Relaxed structures from a DFT study of interstitial Co in BaTiO3 (P4mm)

They can include metastable forms and reference structures, such as a clean host or a free molecule. Learned potentials proposed many of the starting structures, and made any amorphous part.

A periodic cell (12 Ba, 1 Co, 36 O and 12 Ti atoms, charge +5, net moment 2 μB), relaxed in HSE06 with forces of up to 0.15 eV/Å left:
61
Lattice="-3.972 -7.944 -4.1134 3.972 -7.944 4.1134 -7.944 3.972 4.1134" pbc="T T T"
Ti -6.078 -5.869 -2.21
O -3.96 -9.711 -1.985
Co -3.957 -7.954 -2
O -2.201 -7.958 -1.967
O -5.72 -7.949 -1.951
O -3.961 -6.199 -1.954
O -7.894 -6.019 -2.016
O -2.035 -4.016 -2.042
Ba -3.955 -11.886 -0.043
Ba -7.884 -7.961 -0.031
Ba -0.079 -7.96 -0.019
Ba -7.957 -3.99 -0.043
Ba -3.956 -4.047 -0.022
O -1.973 -13.926 0.137
O -9.926 -5.963 0.11
O -1.97 -1.991 0.142
O -1.992 -9.951 0.215
O -5.905 -9.919 0.156
O -1.991 -5.977 0.214
O -5.925 -2.083 0.204
O -5.957 -5.919 0.258
Ba -3.924 -7.955 0.586
Ti -5.963 -9.991 1.927
Ti -9.812 -6.1 1.88
Ti -2.093 -2.108 1.92
Ti -9.818 -1.882 1.897
Ti -1.958 -9.985 1.989
Ti -5.931 -6.073 2.047
Ti -1.873 -5.97 1.998
O 1.94 -3.971 2.045
Ti -5.951 -1.856 1.97
O -1.925 -11.979 2.13
O 0.034 -9.976 2.116
O 0.024 -5.954 2.083
O -8.009 -5.948 2.129
O -5.982 -3.968 2.137
O -1.925 -3.939 2.117
O -7.977 -2.005 2.1
O -3.926 -1.956 2.114
O -5.942 -0.021 2.077
O -3.942 -9.979 2.182
O -5.984 -7.96 2.169
O -1.921 -7.969 2.194
O -4.006 -5.957 2.204
Ba -7.981 -8.006 4.043
Ba 0.033 -7.959 4.04
Ba -3.952 -4 4.032
Ba -7.959 0.029 4.043
Ba -3.944 -7.944 4.113
O -5.979 -2.01 4.149
O -6.029 -5.957 4.19
O -1.923 -5.958 4.211
O -5.986 -9.972 4.25
Ti -5.98 -2.013 5.94
Ti -6.057 -5.961 5.978
Ti -2.012 -5.964 5.985
O -3.936 -6.009 6.113
O -6 -3.986 6.105
O -3.991 -1.995 6.129
O -1.956 -4.003 6.16
Ba -4.015 -4.011 7.696

A periodic cell (12 Ba, 1 Co, 36 O and 12 Ti atoms, charge +5), relaxed in DD-RSH-CAM with forces of up to 0.12 eV/Å left:
61
Lattice="-3.972 -7.944 -4.1134 3.972 -7.944 4.1134 -7.944 3.972 4.1134" pbc="T T T"
Ti -6.039 -5.911 -2.234
O -2.027 -4.037 -2.069
O -3.949 -9.757 -2.013
O -5.757 -7.962 -1.999
Co -3.954 -7.959 -2
O -2.159 -7.954 -2.014
O -3.956 -6.163 -1.991
O -7.892 -6.014 -2.023
Ba -0.054 -11.943 -0.053
Ba -3.951 -11.865 -0.036
Ba -0.076 -7.932 -0.034
Ba -3.95 -4.065 -0.034
Ba -7.942 -4.006 -0.039
O -1.977 -13.908 0.124
O -9.914 -5.981 0.082
O -1.977 -2.027 0.122
O -5.905 -9.9 0.202
O -5.927 -2.033 0.156
O -2.008 -9.937 0.273
O -5.955 -6.012 0.264
O -1.992 -5.974 0.265
Ba -3.936 -7.922 0.598
Ti -9.855 -6.063 1.843
Ti -2.058 -2.083 1.888
Ti -5.939 -1.966 1.929
Ti -9.85 -1.921 1.857
Ti -6.001 -10.043 1.972
Ti -1.883 -9.956 2.033
Ti -1.864 -5.942 2.031
Ti -5.971 -5.817 2.044
O -1.937 -11.975 2.142
O -5.931 -11.942 2.059
O 0.027 -9.987 2.122
O -8 -5.934 2.121
O 0.028 -5.944 2.106
O -5.969 -3.965 2.136
O 1.961 -3.955 2.055
O -1.925 -3.94 2.139
O -7.987 -2.023 2.059
O -3.934 -1.986 2.095
O -5.94 -0.035 2.069
O -3.977 -9.958 2.199
O -5.995 -7.988 2.188
O -1.932 -7.959 2.219
O -4.023 -5.941 2.22
Ba -3.966 -3.984 4.042
Ba -7.962 -0.006 4.019
Ba 0.045 -7.962 4.051
Ba -3.917 -0.024 4.051
O -5.987 -9.965 4.186
Ba -3.93 -7.931 4.15
O -6.023 -5.996 4.2
O -1.923 -5.967 4.236
O -5.983 -1.968 4.201
Ti -6.024 -5.977 5.973
Ti -1.982 -6.037 6.007
Ti -6.003 -1.985 5.96
O -3.951 -6.021 6.12
O -5.993 -4.005 6.101
O -3.975 -1.989 6.149
Ba -4.033 -4.042 7.706

A periodic cell (12 Ba, 1 Co, 36 O and 12 Ti atoms, charge +5, net moment 4 μB), relaxed in DD-RSH-CAM with forces of up to 0.16 eV/Å left:
61
Lattice="-3.972 -7.944 -4.1134 3.972 -7.944 4.1134 -7.944 3.972 4.1134" pbc="T T T"
Ti -6.026 -5.9 -2.226
O -2.034 -4.051 -2.092
O -3.952 -9.761 -2.012
O -5.761 -7.966 -1.994
Co -3.949 -7.953 -1.992
O -2.15 -7.948 -2.039
O -3.942 -6.153 -2.001
O -7.898 -6.019 -2.021
Ba -0.105 -11.923 -0.064
Ba -0.092 -7.929 -0.056
Ba -3.95 -11.878 -0.04
O -9.923 -5.995 0.044
Ba -7.918 -4.057 -0.031
Ba -3.927 -4.088 -0.035
O -1.98 -13.906 0.127
O -5.941 -2.03 0.124
O -1.978 -2.037 0.112
O -5.859 -9.846 0.305
O -5.953 -6.048 0.299
O -1.983 -5.974 0.284
O -2.077 -9.941 0.356
Ba -3.914 -7.911 0.625
Ti -9.858 -6.06 1.811
Ti -9.844 -1.914 1.799
Ti -2.045 -2.076 1.868
Ti -5.927 -1.965 1.908
Ti -6.121 -10.104 2.031
Ti -1.879 -5.932 2.041
O 1.948 -3.954 2.043
O -7.992 -2.02 2.03
Ti -1.783 -9.95 2.095
O 0.05 -9.995 2.114
O -8.043 -5.907 2.117
O 0.03 -5.941 2.114
Ti -5.939 -5.775 2.053
O -5.971 -3.936 2.129
O -3.931 -1.971 2.088
O -5.95 -0.034 2.052
O -1.911 -12.007 2.168
O -3.957 -9.991 2.241
O -6.013 -7.964 2.212
O -1.916 -7.956 2.244
O -4.003 -5.919 2.228
O -1.915 -3.921 2.152
Ba -3.962 -3.963 4.024
Ba -7.972 -0.019 4.002
Ba -3.924 -0.027 4.04
O -5.943 -9.92 4.114
Ba -3.897 -7.897 4.149
Ba 0.067 -7.948 4.059
O -6.026 -6.025 4.161
O -1.919 -5.956 4.244
O -5.997 -1.964 4.19
Ti -5.976 -5.979 5.931
Ti -6.033 -1.976 5.949
Ti -1.947 -6.035 6.014
O -3.989 -6.035 6.096
O -6.005 -4.028 6.079
O -1.995 -4.016 6.192
O -4.015 -2.019 6.165
Ba -4.079 -4.086 7.723

A periodic cell (12 Ba, 1 Co, 36 O and 12 Ti atoms, charge +4, net moment 3 μB), relaxed in DD-RSH-CAM:
61
Lattice="-3.972 -7.944 -4.1134 3.972 -7.944 4.1134 -7.944 3.972 4.1134" pbc="T T T"
Ti -6.08 -5.85 -2.21
O -2.028 -11.876 -2.043
O -3.957 -9.708 -1.986
O -5.727 -7.944 -1.974
Co -3.962 -7.946 -2.001
O -2.2 -7.945 -1.967
O -3.962 -6.185 -1.957
O -7.894 -6.008 -2.028
O -2.037 -4.018 -2.036
Ba -7.957 -3.966 -0.076
Ba -3.98 -11.862 -0.012
Ba -0.042 -7.935 -0.028
Ba -3.978 -4.025 -0.022
O -1.975 -13.901 0.146
O -5.925 -9.902 0.15
O -9.922 -5.959 0.126
O -1.974 -1.994 0.147
O -1.984 -9.93 0.216
O -5.956 -5.953 0.211
O -1.979 -5.952 0.22
O -5.935 -2.016 0.157
Ba -3.96 -7.913 0.613
Ti -5.979 -9.931 1.925
Ti -9.81 -6.077 1.886
Ti -2.099 -2.104 1.914
Ti -5.96 -1.979 1.919
Ti -9.821 -1.873 1.897
Ti -1.95 -9.947 1.98
Ti -5.952 -5.871 1.986
Ti -1.888 -5.949 1.995
O -1.931 -11.966 2.123
O 0.02 -9.964 2.118
O -8 -5.909 2.108
O 0.021 -5.927 2.103
O -5.968 -3.949 2.134
O -1.92 -3.921 2.122
O -7.982 -2.011 2.08
O -3.931 -1.963 2.094
O -5.951 -0.014 2.071
O -3.94 -9.957 2.162
O -5.986 -7.965 2.16
O -1.931 -7.936 2.178
O -3.989 -5.911 2.183
Ba -7.952 -7.971 4.02
Ba 0.016 -7.953 4.043
Ba -3.983 -3.981 4.035
Ba -7.943 0.025 4.025
Ba -3.961 -7.925 4.097
Ba -3.923 -0.011 4.073
O -6.024 -5.973 4.223
O -1.937 -5.958 4.214
O -5.988 -1.951 4.21
O -5.984 -9.958 4.261
Ti -6.05 -5.958 5.98
Ti -2.008 -6.008 5.983
Ti -5.997 -1.986 5.969
O -3.956 -6.003 6.122
O -6.001 -3.977 6.119
O -3.997 -1.978 6.146
O -1.966 -3.992 6.164
Ba -3.996 -4 7.675

A periodic cell (12 Ba, 1 Co, 36 O and 12 Ti atoms, charge +3, net moment 2 μB), relaxed in DD-RSH-CAM with forces of up to 0.17 eV/Å left:
61
Lattice="-3.972 -7.944 -4.1134 3.972 -7.944 4.1134 -7.944 3.972 4.1134" pbc="T T T"
Ti -6.046 -5.882 -2.224
O -2.021 -11.873 -2.046
O -3.954 -9.75 -2.006
O -5.77 -7.945 -1.991
Co -3.962 -7.946 -2.016
O -2.157 -7.942 -1.984
O -3.964 -6.141 -1.971
O -7.896 -6.006 -2.028
O -2.036 -4.016 -2.039
Ba -7.95 -3.975 -0.07
Ba -3.969 -11.852 -0.026
Ba -0.056 -7.933 -0.034
Ba -3.975 -4.033 -0.022
O -1.978 -13.894 0.127
O -9.916 -5.962 0.104
O -1.978 -1.999 0.126
O -5.922 -9.899 0.17
O -1.984 -9.932 0.231
O -5.958 -5.955 0.229
O -1.981 -5.951 0.232
O -5.935 -2.021 0.159
Ba -3.954 -7.912 0.598
Ti -5.976 -9.936 1.938
Ti -9.847 -6.045 1.869
Ti -2.067 -2.069 1.9
Ti -5.963 -1.991 1.927
Ti -9.856 -1.908 1.881
Ti -1.946 -9.957 1.993
O 1.94 -7.946 2.009
Ti -5.98 -5.89 1.999
Ti -1.911 -5.933 2.006
O -1.938 -11.968 2.129
O -5.932 -11.934 2.057
O 0.018 -9.964 2.126
O -7.995 -5.911 2.112
O 0.026 -5.926 2.107
O -5.965 -3.947 2.145
O -1.921 -3.92 2.127
O -7.98 -2.012 2.078
O -3.928 -1.961 2.096
O -5.949 -0.01 2.072
O -3.948 -9.956 2.171
O -5.984 -7.948 2.168
O -1.932 -7.94 2.186
O -3.967 -5.913 2.19
Ba -7.965 -7.964 4.027
Ba 0.019 -7.955 4.049
Ba -3.975 -3.97 4.033
Ba -7.955 0.015 4.02
Ba -3.963 -7.932 4.109
Ba -3.919 -0.01 4.064
O -5.984 -9.955 4.238
O -6.024 -5.973 4.226
O -1.929 -5.953 4.222
O -5.986 -1.948 4.209
Ti -6.042 -5.974 5.987
Ti -1.986 -6.01 5.991
Ti -6.007 -1.977 5.973
O -3.964 -6.003 6.124
O -3.992 -1.97 6.153
Ba -4.003 -4.002 7.685

A periodic cell (12 Ba, 1 Co, 36 O and 12 Ti atoms, charge +5, net moment 2 μB), relaxed in DD-RSH-CAM with forces of up to 0.12 eV/Å left:
61
Lattice="-3.972 -7.944 -4.1134 3.972 -7.944 4.1134 -7.944 3.972 4.1134" pbc="T T T"
Ti -6.08 -5.869 -2.215
O -2.036 -4.018 -2.051
O -3.956 -9.716 -1.992
Co -3.955 -7.952 -2.004
O -2.191 -7.957 -1.975
O -5.723 -7.949 -1.957
O -3.957 -6.191 -1.96
O -7.892 -6.014 -2.022
Ba -7.954 -3.99 -0.05
Ba -3.954 -11.875 -0.042
Ba -7.874 -7.959 -0.035
Ba -0.094 -7.961 -0.015
Ba -3.954 -4.058 -0.019
O -1.979 -13.918 0.146
O -9.918 -5.967 0.105
O -1.975 -2 0.15
O -1.991 -9.954 0.241
O -5.904 -9.919 0.172
O -1.992 -5.974 0.236
O -5.923 -2.081 0.216
O -5.959 -5.922 0.279
Ba -3.915 -7.955 0.61
Ti -5.963 -9.997 1.931
Ti -9.812 -6.104 1.863
Ti -2.095 -2.111 1.915
Ti -9.815 -1.877 1.878
Ti -1.951 -9.989 1.999
Ti -5.942 -6.09 2.049
Ti -1.872 -5.969 2.006
O 1.942 -3.969 2.034
Ti -5.946 -1.84 1.971
O -1.925 -11.982 2.135
O 0.033 -9.979 2.116
O -8.015 -5.95 2.126
O 0.029 -5.952 2.082
O -1.927 -3.936 2.119
O -7.981 -1.999 2.092
O -3.925 -1.955 2.116
O -5.943 -0.012 2.072
O -3.941 -9.979 2.183
O -5.984 -7.965 2.169
O -1.919 -7.964 2.198
O -4.008 -5.961 2.211
O -5.985 -3.963 2.154
Ba -7.987 -8.006 4.04
Ba 0.035 -7.963 4.033
Ba -3.946 -4.002 4.034
Ba -7.965 0.026 4.037
Ba -3.937 -7.944 4.109
O -5.98 -2.007 4.149
O -5.981 -9.97 4.243
O -6.034 -5.96 4.19
O -1.918 -5.953 4.216
Ti -5.99 -2.009 5.929
Ti -6.063 -5.968 5.967
Ti -2.001 -5.964 5.985
O -3.936 -6.005 6.108
O -6.002 -3.988 6.095
O -3.996 -1.998 6.13
O -1.96 -4.005 6.165
Ba -4.026 -4.014 7.673

A periodic cell (12 Ba, 36 O and 12 Ti atoms), relaxed in DD-RSH-CAM with forces of up to 0.18 eV/Å left:
60
Lattice="-3.972 -7.944 -4.1134 3.972 -7.944 4.1134 -7.944 3.972 4.1134" pbc="T T T"
Ti -5.954 -5.948 -2.158
O -2.001 -11.931 -1.977
O -3.992 -9.937 -1.98
O -5.969 -7.948 -1.979
O -1.995 -7.948 -1.986
O -7.957 -5.961 -1.983
O -3.976 -5.961 -1.991
O -1.987 -3.985 -1.985
Ba -3.976 -7.94 -0.034
Ba -7.939 -3.967 -0.024
Ba -3.962 -3.965 -0.035
O -1.991 -13.901 0.169
O -5.96 -9.926 0.179
O -1.993 -9.926 0.173
O -9.935 -5.958 0.162
O -5.96 -5.955 0.173
O -1.99 -5.958 0.179
O -5.958 -1.986 0.167
O -1.992 -1.991 0.173
Ti -9.912 -5.945 1.948
Ti -9.93 -1.973 1.944
Ti -5.968 -9.927 1.966
Ti -1.993 -9.917 1.957
Ti -5.927 -5.953 1.959
Ti -1.973 -5.958 1.956
Ti -5.948 -1.98 1.952
Ti -1.97 -1.984 1.959
O -5.96 -11.916 2.134
O -1.989 -11.929 2.131
O -7.947 -9.934 2.13
O -3.97 -9.93 2.135
O -0.009 -9.931 2.129
O 1.98 -7.958 2.134
O -5.966 -7.943 2.137
O -1.991 -7.942 2.14
O -7.983 -5.96 2.125
O -3.995 -5.956 2.131
O -0.006 -5.963 2.135
O -5.967 -3.977 2.131
O -1.996 -3.976 2.141
O -7.95 -1.988 2.126
O -3.99 -1.99 2.131
O -5.965 -0.001 2.134
Ba -7.945 -7.932 4.087
Ba -3.973 -7.938 4.096
Ba 0.001 -7.948 4.094
Ba -7.946 -3.964 4.079
Ba -3.977 -3.962 4.089
Ba -0.005 -3.963 4.092
Ba -7.95 0.003 4.082
Ba -3.972 0.001 4.086
O -5.959 -9.928 4.269
O -5.965 -5.952 4.277
O -1.991 -5.956 4.282
O -5.965 -1.987 4.287
Ti -1.978 -5.954 6.07
Ti -5.958 -5.934 6.064
Ti -5.964 -1.958 6.07
O -3.984 -5.959 6.241
Ba -3.976 -3.972 8.203

A periodic cell (12 Ba, 1 Co, 36 O and 12 Ti atoms, charge +5, net moment 4 μB), relaxed in HSE06 with forces of up to 0.12 eV/Å left:
61
Lattice="-3.972 -7.944 -4.1134 3.972 -7.944 4.1134 -7.944 3.972 4.1134" pbc="T T T"
Ti -6.023 -5.903 -2.22
O -2.033 -4.052 -2.072
O -3.96 -9.766 -2.004
O -5.772 -7.966 -1.989
Co -3.959 -7.958 -1.998
O -2.157 -7.951 -2.022
O -3.95 -6.155 -1.995
O -7.907 -6.021 -2.019
Ba -0.085 -11.93 -0.058
Ba -3.956 -11.88 -0.038
Ba -0.078 -7.934 -0.05
Ba -3.933 -4.075 -0.036
Ba -7.923 -4.049 -0.027
O -1.98 -13.909 0.12
O -9.928 -5.986 0.052
O -5.946 -2.03 0.121
O -1.982 -2.03 0.107
O -2.085 -9.946 0.33
O -5.865 -9.848 0.27
O -5.954 -6.052 0.279
O -1.981 -5.972 0.253
Ba -3.919 -7.92 0.605
Ti -9.86 -6.057 1.829
Ti -9.84 -1.912 1.824
Ti -2.044 -2.075 1.876
Ti -5.927 -1.966 1.914
Ti -6.102 -10.087 2.015
Ti -1.886 -5.94 2.024
Ti -5.927 -5.793 2.048
O -7.99 -2.022 2.046
O 0.034 -9.994 2.115
Ti -1.799 -9.943 2.089
O -8.04 -5.909 2.126
O 0.028 -5.943 2.113
O 1.945 -3.959 2.054
O -5.969 -3.946 2.131
O -1.919 -3.926 2.146
O -3.939 -1.972 2.091
O -5.954 -0.034 2.062
O -1.917 -12.009 2.17
O -3.949 -9.991 2.225
O -6.007 -7.957 2.199
O -1.918 -7.954 2.233
O -3.993 -5.916 2.217
Ba -3.956 -3.965 4.029
Ba -7.964 -0.01 4.016
O -5.935 -9.919 4.119
Ba -3.9 -7.904 4.142
Ba 0.063 -7.949 4.058
Ba -3.927 -0.025 4.053
O -6.02 -6.028 4.161
O -1.924 -5.958 4.243
O -5.992 -1.968 4.187
Ti -5.964 -5.972 5.943
Ti -1.937 -6.034 6.016
Ti -6.029 -1.974 5.954
O -4.001 -6.034 6.104
O -6.005 -4.027 6.085
O -1.985 -4.009 6.186
O -4.003 -2.012 6.16
Ba -4.059 -4.067 7.726

A periodic cell (12 Ba, 1 Co, 36 O and 12 Ti atoms, charge +2, net moment 3 μB), relaxed in HSE06 with forces of up to 0.12 eV/Å left:
61
Lattice="-3.972 -7.944 -4.1134 3.972 -7.944 4.1134 -7.944 3.972 4.1134" pbc="T T T"
Ti -6.03 -5.897 -2.216
O -1.992 -11.894 -2.036
O -3.942 -9.891 -2.017
Co -3.962 -7.951 -2.03
O -5.904 -7.939 -1.996
O -2.02 -7.949 -1.992
O -7.91 -5.978 -2.023
O -3.966 -6.006 -1.977
O -2.004 -4 -2.031
Ba -7.959 -3.977 -0.055
Ba -3.968 -11.859 -0.035
Ba -0.058 -7.932 -0.037
Ba -3.974 -4.028 -0.029
O -1.983 -13.891 0.118
O -9.909 -5.969 0.096
O -5.937 -2.017 0.148
O -1.979 -1.996 0.116
O -5.921 -9.9 0.158
O -1.984 -9.931 0.215
O -5.958 -5.957 0.214
O -1.981 -5.952 0.214
Ba -3.955 -7.91 0.527
Ti -5.977 -9.928 1.941
Ti -9.87 -6.031 1.878
Ti -5.968 -1.989 1.932
Ti -2.048 -2.043 1.905
Ti -9.889 -1.937 1.892
Ti -1.967 -9.957 1.991
O 1.948 -7.946 2.025
Ti -5.991 -5.9 1.997
Ti -1.933 -5.929 2.002
O -5.932 -11.929 2.065
O -1.962 -11.947 2.132
O 0.022 -9.964 2.127
O -7.972 -5.943 2.117
O 0.026 -5.926 2.108
O -5.972 -3.956 2.145
O -1.951 -3.934 2.129
O -7.962 -1.989 2.082
O -3.94 -1.986 2.099
O -5.938 -0.005 2.076
O -3.95 -9.944 2.168
O -5.973 -7.955 2.167
O -1.94 -7.941 2.183
O -3.964 -5.924 2.188
Ba -7.967 -7.969 4.047
Ba -3.979 -3.97 4.039
Ba -7.955 0.018 4.035
Ba 0.021 -7.952 4.06
Ba -3.965 -7.933 4.113
Ba -3.928 -0.008 4.055
O -5.981 -9.951 4.232
O -6.013 -5.972 4.223
O -1.933 -5.95 4.215
O -5.982 -1.954 4.206
Ti -6.038 -5.978 6.001
Ti -1.978 -5.997 6.002
Ti -6.005 -1.97 5.986
O -3.952 -5.996 6.135
O -3.983 -1.976 6.159
Ba -3.999 -3.998 7.723

A periodic cell (12 Ba, 1 Co, 36 O and 12 Ti atoms, charge +2, net moment 1 μB), relaxed in HSE06 with forces of up to 0.14 eV/Å left:
61
Lattice="-3.972 -7.944 -4.1134 3.972 -7.944 4.1134 -7.944 3.972 4.1134" pbc="T T T"
Ti -6.024 -5.923 -2.218
O -2.012 -11.877 -2.034
O -3.953 -9.802 -2.005
Co -3.958 -7.95 -2.031
O -5.86 -7.948 -1.993
O -2.059 -7.945 -1.986
O -3.962 -6.098 -1.974
O -7.9 -5.993 -2.025
O -2.02 -4.014 -2.031
Ba -7.952 -3.981 -0.066
Ba -3.966 -11.862 -0.028
Ba -0.056 -7.933 -0.029
Ba -3.971 -4.026 -0.025
O -1.975 -13.9 0.114
O -9.917 -5.959 0.1
O -5.937 -2.018 0.15
O -1.977 -1.994 0.112
O -5.922 -9.901 0.162
O -1.984 -9.934 0.212
O -5.958 -5.955 0.213
O -1.978 -5.947 0.212
Ba -3.957 -7.91 0.514
Ti -5.983 -9.926 1.94
Ti -9.876 -6.004 1.882
Ti -9.886 -1.955 1.894
Ti -5.969 -1.984 1.931
Ti -2.047 -2.025 1.904
Ti -1.973 -9.96 1.988
O 1.945 -7.945 2.024
Ti -5.988 -5.898 1.994
Ti -1.935 -5.929 1.998
O -1.94 -11.963 2.13
O -5.929 -11.931 2.064
O 0.023 -9.965 2.126
O -7.977 -5.929 2.117
O 0.024 -5.923 2.11
O -5.966 -3.957 2.148
O -1.934 -3.924 2.131
O -7.963 -2.001 2.082
O -3.935 -1.975 2.1
O -5.942 -0.01 2.077
O -3.941 -9.954 2.165
O -5.974 -7.956 2.165
O -1.939 -7.941 2.177
O -3.962 -5.918 2.184
Ba -7.97 -7.964 4.039
Ba -3.978 -3.966 4.045
Ba -7.957 0.018 4.032
Ba 0.017 -7.952 4.051
Ba -3.97 -7.936 4.103
Ba -3.933 -0.001 4.063
O -5.98 -9.956 4.232
O -6.012 -5.975 4.225
O -1.934 -5.953 4.217
O -5.984 -1.949 4.209
Ti -6.041 -5.978 6.002
Ti -1.989 -5.994 6.001
Ti -6.007 -1.967 5.988
O -3.949 -6.003 6.137
O -3.982 -1.967 6.16
Ba -4 -3.997 7.736

A periodic cell (12 Ba, 1 Co, 36 O and 12 Ti atoms, charge +1, net moment 2 μB), relaxed in HSE06 with forces of up to 0.12 eV/Å left:
61
Lattice="-3.972 -7.944 -4.1134 3.972 -7.944 4.1134 -7.944 3.972 4.1134" pbc="T T T"
Ti -6.018 -5.951 -2.194
Co -3.889 -7.888 -2.085
O -1.989 -11.898 -2.02
O -3.95 -9.939 -1.994
O -5.952 -7.941 -1.981
O -7.928 -5.966 -2.015
O -3.977 -5.883 -1.982
O -1.986 -3.954 -2.017
Ba -7.979 -3.984 -0.056
Ba -0.049 -7.95 -0.013
Ba -4.006 -3.995 -0.012
O -1.99 -13.913 0.133
O -9.948 -5.955 0.122
O -5.958 -2.007 0.146
O -1.982 -1.977 0.115
O -5.942 -9.915 0.152
O -2.007 -9.928 0.185
O -5.967 -5.969 0.191
O -2.01 -5.97 0.161
Ba -4.012 -7.942 0.413
Ti -6.017 -9.946 1.939
Ti -9.965 -6 1.909
Ti -9.988 -2.025 1.933
Ti -6.041 -1.99 1.944
Ti -2.056 -2.006 1.921
Ti -2.011 -9.975 1.975
O 1.952 -7.914 2.039
Ti -6.059 -5.926 1.984
Ti -2.01 -5.943 1.969
O -5.952 -11.922 2.081
O -2.002 -11.93 2.127
O 0.006 -9.953 2.117
O -7.946 -9.926 2.064
O -7.949 -5.975 2.118
O 0.015 -5.936 2.093
O -9.834 -3.97 2.125
O -5.974 -3.973 2.133
O -1.974 -3.956 2.111
O -7.924 -1.963 2.095
O -3.926 -1.99 2.103
O -5.94 0.006 2.088
O -3.963 -9.937 2.154
O -5.964 -7.962 2.157
O -1.975 -7.941 2.151
O -3.945 -5.95 2.156
Ba -4.002 -3.977 4.034
Ba -7.989 -7.975 4.053
Ba -3.999 -7.954 4.108
Ba -0.013 -7.961 4.056
Ba -0.018 -3.95 4.072
Ba -7.983 0.008 4.054
Ba -3.978 -0.008 4.063
O -6.006 -5.975 4.222
O -1.955 -5.957 4.217
O -5.983 -1.959 4.203
O -6.003 -9.964 4.258
Ti -6.046 -6.037 6.017
Ti -2 -6 6.005
Ti -6.039 -1.988 5.996
O -3.951 -5.979 6.149
Ba -4.038 -4.012 7.786

A periodic cell (12 Ba, 1 Co, 36 O and 12 Ti atoms, charge +2, net moment 1 μB), relaxed in DD-RSH-CAM:
61
Lattice="-3.972 -7.944 -4.1134 3.972 -7.944 4.1134 -7.944 3.972 4.1134" pbc="T T T"
Ti -6.006 -5.903 -2.217
O -1.999 -11.887 -2.042
O -3.951 -9.856 -2.018
O -5.826 -7.946 -1.997
Co -3.962 -7.947 -2.028
O -2.099 -7.945 -1.993
O -7.898 -5.992 -2.027
O -3.962 -6.038 -1.984
O -2.01 -4.004 -2.037
Ba -7.958 -3.977 -0.057
Ba -3.966 -11.855 -0.034
Ba -0.064 -7.932 -0.044
Ba -3.975 -4.029 -0.028
O -1.977 -13.892 0.127
O -9.916 -5.965 0.103
O -1.978 -2 0.122
O -5.922 -9.902 0.174
O -1.984 -9.934 0.232
O -5.96 -5.953 0.227
O -1.979 -5.949 0.231
O -5.938 -2.016 0.157
Ba -3.957 -7.912 0.538
Ti -5.976 -9.932 1.94
Ti -9.894 -6.026 1.874
Ti -5.969 -1.991 1.931
Ti -2.029 -2.046 1.902
Ti -9.904 -1.933 1.888
Ti -1.956 -9.96 1.996
O 1.95 -7.945 2.018
Ti -6.001 -5.902 1.996
Ti -1.93 -5.929 2.006
O -1.958 -11.955 2.131
O -5.933 -11.932 2.065
O 0.02 -9.963 2.124
O -7.987 -5.927 2.116
O 0.027 -5.927 2.107
O -5.966 -3.954 2.144
O -1.944 -3.932 2.129
O -7.972 -1.997 2.081
O -3.93 -1.974 2.098
O -5.944 -0.007 2.074
O -3.951 -9.943 2.168
O -5.973 -7.949 2.163
O -1.944 -7.941 2.181
O -3.962 -5.926 2.186
Ba -7.966 -7.967 4.035
Ba -3.975 -3.966 4.033
Ba -7.954 0.021 4.029
Ba 0.026 -7.956 4.058
Ba -3.967 -7.936 4.116
Ba -3.922 -0.005 4.054
O -5.982 -9.949 4.236
O -6.017 -5.972 4.226
O -1.93 -5.956 4.225
O -5.985 -1.952 4.209
Ti -6.034 -5.98 5.992
Ti -1.972 -6 5.998
Ti -6.007 -1.971 5.978
O -3.957 -5.995 6.129
O -3.984 -1.977 6.157
Ba -3.999 -4.001 7.716

A periodic cell (12 Ba, 1 Co, 36 O and 12 Ti atoms, charge +2, net moment 3 μB), relaxed in DD-RSH-CAM with forces of up to 0.12 eV/Å left:
61
Lattice="-3.972 -7.944 -4.1134 3.972 -7.944 4.1134 -7.944 3.972 4.1134" pbc="T T T"
Ti -6.032 -5.896 -2.218
O -1.991 -11.895 -2.041
O -3.941 -9.893 -2.023
Co -3.963 -7.95 -2.028
O -5.904 -7.939 -2.002
O -2.022 -7.948 -1.997
O -7.912 -5.975 -2.027
O -3.965 -6.004 -1.984
O -2.004 -4.002 -2.036
Ba -7.959 -3.975 -0.053
Ba -3.97 -11.857 -0.038
Ba -0.06 -7.933 -0.042
Ba -3.977 -4.027 -0.028
O -1.983 -13.889 0.126
O -9.908 -5.972 0.101
O -1.981 -2 0.123
O -5.92 -9.901 0.17
O -1.987 -9.931 0.231
O -5.956 -5.956 0.229
O -1.982 -5.951 0.229
O -5.939 -2.017 0.156
Ba -3.958 -7.91 0.537
Ti -5.976 -9.928 1.941
Ti -9.868 -6.032 1.874
Ti -5.968 -1.989 1.93
Ti -2.048 -2.042 1.902
Ti -9.887 -1.937 1.886
Ti -1.963 -9.957 1.997
O 1.95 -7.948 2.025
Ti -5.996 -5.9 2.001
Ti -1.928 -5.923 2.006
O -5.934 -11.928 2.067
O -1.965 -11.947 2.129
O 0.021 -9.965 2.125
O -7.971 -5.945 2.116
O 0.029 -5.925 2.106
O -5.973 -3.956 2.144
O -1.952 -3.931 2.127
O -7.962 -1.987 2.079
O -3.939 -1.986 2.098
O -5.937 -0.003 2.072
O -3.95 -9.944 2.165
O -5.971 -7.955 2.164
O -1.945 -7.937 2.18
O -3.962 -5.928 2.187
Ba -7.965 -7.966 4.041
Ba -3.981 -3.97 4.035
Ba -7.954 0.017 4.028
Ba 0.02 -7.955 4.057
Ba -3.964 -7.935 4.115
Ba -3.922 -0.008 4.051
O -5.98 -9.949 4.235
O -6.014 -5.972 4.228
O -1.933 -5.95 4.221
O -5.981 -1.955 4.212
Ti -6.041 -5.983 5.996
Ti -1.975 -5.997 5.997
Ti -6.006 -1.969 5.981
O -3.953 -5.993 6.135
O -3.981 -1.978 6.162
Ba -4 -4.002 7.715
